LaO2 [C2/m] by HSE06 → calculated Eg^dir 5.717 eV
orthorhombic BaMg2P2 [Fddd] by LC-ωPBE → calculated Eg^dir 5.884 eV
hexagonal C6N6O3 [P6_3/m] by DD-r²SCANH → calculated Eg^dir 5.180 eV
monoclinic ZnAsS3 [C2/m], (001)-plane biaxial strain: +1% by rVV10 → calculated Eg^dir 1.282 eV
RaGa2H6 [R3m] by HSE06 → calculated Eg^dir 3.477 eV
rhombohedral Lu3Se2SF3 [R32] by DSH+SOC → calculated Eg^dir 2.964 eV
cubic Ba4O3 [P-43m], (111)-plane biaxial strain: +2.4% by mBEEF → calculated Eg^dir 0.637 eV
trigonal SnTiS2Se2 [P3m1] by HSE06 → calculated Eg^dir 0.876 eV
monoclinic K2Na2GeO4 [C2/m] by LDA → calculated Eg^dir 0.836 eV
tetragonal CaZnGeS4 [I-4] by DD-RSH-CAM → calculated Eg^dir 3.705 eV
chalcopyrite MgSiN2, under 10 GPa by GW (G₀W₀@HSE06) → calculated Eg^dir 5.460 eV [measured: MgSiN2 (Pna21): smallest direct gap = 6.35 eV (film, optical transmittance)]
orthorhombic CClF3 [Cmc2_1], under 2 GPa by HSE06+D3 → calculated Eg^dir 8.800 eV
tetragonal LiIn2PS2 [I-4m2] by PBEsol → calculated Eg^dir 1.174 eV
monoclinic ordered CdS0.25Se0.75 [Cm] by GW (G₀W₀@HSE06) → calculated Eg^dir 1.976 eV
WAlO4 [C2/m], +1% biaxial strain in the (010) plane, other dimensions held by HSE06 → calculated Eg^dir 2.366 eV, strain-induced change in total energy 3.734 meV/atom, half-trace of the in-plane stress tensor (compression negative) 5.939 GPa
rhombohedral ZnY2GeO6 [R-3] by RS-DDH → calculated Eg^dir 6.131 eV